Calculated properties

## rutile-type MgF2, neutral magnesium-site vacancy (V_Mg), simulation box of 24 atoms
GGA-PBE results
average outward relaxation of the first-neighbor shell around the defect: 0.167 Å
greatest distance moved by any host atom: 0.187 Å

## tetragonal NiW2 in I4/mmm, no. 139, (110) slab, film thickness 9.0 Å
RPBE results
work function: 4.83 eV

## monoclinic Cd2Zn3MgO6 in Cm, no. 8
PBE+D3 results
atomic volume: 13.7 A^3/atom

## trigonal SnO2 in P3121, no. 152
GGA-PBEsol results
calculated direct gap Eg,dir: 1.822 eV
experimental value: SnO2 (tetragonal, P42/mnm): band gap 3.6 eV

## galena (PbS) in Fm-3m, (110) surface, 4.3 Å film
GGA-PBE results
γ_surf: 0.16 J/m2

## trigonal GaInNSb in P3m1, no. 156, (11-20) slab, film thickness 5.8 Å
GGA-PBEsol results
work function: 4.67 eV

## triclinic HfGeSi2N4O2 in P1, no. 1
GGA-PBE results
remark: doubtful
me*: 1.06 m0

## Ta3NbN4O4 in Cm
GGA-PBEsol results
remark: doubtful: it includes the strain energy of another functional's geometry
alloy formation enthalpy from the C2/m parent compounds TaNO and NbNO: 3.936 meV atom⁻¹

## rhombohedral Ta2NbTi2C5 in R3m, no. 160, phosphorus replacing carbon (P_C) (site 3 of 5), 20% P substitution
r²SCAN results
a-axis length: 3.169 Å
c lattice constant: 40.65 Å
mean dopant–neighbour distance over the 6 closest atoms: 2.604 Å
relative variation of the volume per atom: 9.127 %

## CoO, film with its surfaces parallel to the (001) planes, ~12 Å thick
LDA results
remark: not the ground state
work function: 4.88 eV

## rhombohedral Ti2CN in R-3m, no. 166
GGA-PBE results
E_form: -1.35 eV atom⁻¹

## bct C in I4/mmm, no. 139, neutral fluorine interstitial (F_i), simulation box of 32 atoms
GGA-PBE results
remark: doubtful: the moment doesn't fit the electron count, so bands are partly filled on this k-mesh
net spin magnetic moment per cell: 0.565 μB
largest single-site spin moment (m_max): 0.088 μB

## InAlCTe in R3m
GGA-PBEsol results
a-axis length: 3.580 Å
c lattice constant: 21.80 Å
mass density: 5.795 g/cm³
nearest-neighbor distance averaged over all atoms: 2.296 Å
closest atom–atom distance: 2.079 Å

## FeS2, (001) film, about 8 Å thick, with Se for the outermost S
LDA results
nearest-neighbor distance averaged over all atoms: 2.151 Å
thickness between the outermost atoms: 6.894 Å
nearest-neighbour distance from a substitution site to the rest of the slab: 2.253 Å

## cubic NiN2O6 in Pa-3, no. 205
GGA-PBE results
a-axis length: 7.500 Å
experimental value: a = 7.31 Å (diffraction)

## orthorhombic GaTiSb in Fdd2, no. 43
GGA-PBEsol results
a-axis length: 5.256 Å
b: 9.204 Å
c lattice constant: 8.901 Å
mass density: 7.385 g/cm³
nearest-neighbor distance averaged over all atoms: 2.732 Å
closest atom–atom distance: 2.721 Å

## Ni, substitutional iron (Fe_Ni), on 1 of 27 sublattice sites
GGA-PBE results
mean density of states in a window of roughly ±0.4 eV centred on EF: 1.415 states/eV per atom
spin polarization near EF: -66.98 %
net spin magnetic moment per cell: 19.41 μB
largest single-site spin moment (m_max): 2.824 μB

## monoclinic SnHfCl8 in P2, no. 3
LDA results
remark: doubtful
me*: 3.59 m0

## trigonal Co2Ir in P-3m1, no. 164, nickel replacing iridium (Ni_Ir), doped with 25% nickel and biaxially strained by -0.8% in the (0001) plane
WC results
mean density of states in a window of roughly ±0.4 eV centred on EF: 1.120 states/eV per atom
spin polarization near EF: -25.18 %
net spin magnetic moment per cell: 13.78 μB
largest single-site spin moment (m_max): 1.733 μB

## tetragonal Cs2NO8I in I-4m2, no. 119
GGA-PBE results
remark: doubtful
E_form: -0.36 eV atom⁻¹

## trigonal Al3Ga2InP6 in P31m, no. 157
GGA-PBE results
E_form: -0.48 eV atom⁻¹

## Co3Se4 in C2/m, (001) surface, 15.8 Å film
rSCAN results
remark: doubtful: it includes the strain energy of another functional's geometry
γ_surf: 1.23 J/m2

## LuAsO4 in I41/amd
GGA-PBE results
E_form: -2.20 eV atom⁻¹

## tetragonal BPS4 in I-4, no. 82, germanium replacing boron (Ge_B), on 1 of 5 sublattice sites
r²SCAN results
calculated width of the largest electronic gap close to EF: 1.853 eV
calculated E_gap (HOMO-LUMO): 0.390 eV
experimental value: undoped BPS4 (alloy, Ibam): band gap 3.3 eV (UV-vis-NIR spectroscopy)

## monoclinic VHfS4 in P2/m, no. 10, 2D sheet, 2-layer stack
PBE+D3(BJ) results
work function: 5.87 eV

## HfTa2C3 in Immm, (001) surface, 14.4 Å film
GGA-PBE results
mean density of states in a window of roughly ±0.2 eV centred on EF: 0.293 states/eV per atom

## tetragonal Ni2B in I4/mcm, no. 140, (100) slab, film thickness 9.8 Å
WC results
calculated energy band gap: 0.00 eV
experimental value: bulk Ni2B (I4/mcm): band gap 0 eV (metallic, no gap)

## carobbiite (KF), (110) slab, film thickness 7.5 Å
SevenNet-0 (machine-learned potential) results
γ_surf: 0.41 J/m2

## monoclinic In5Ag4Sn3 in Cm, no. 8
PET-MAD-S 1.6 (machine-learned potential) results
Debye temperature derived from elastic moduli: 163.2 K

## In4GaP2Sb3 in Cm
PET-MAD-S 1.6 (machine-learned potential) results
E_form: -0.24 eV atom⁻¹

## NbMoCN in P63mc, (11-20) surface, 5.9 Å film
GGA-PBE results
nearest-neighbor distance averaged over all atoms: 2.070 Å
slab thickness between the outermost nuclei: 4.141 Å
closest atom–atom distance: 1.993 Å

## Ga2O3, (100) film, about 12 Å thick, with In for the outermost Ga
LDA results
electron affinity (EA): 5.14 eV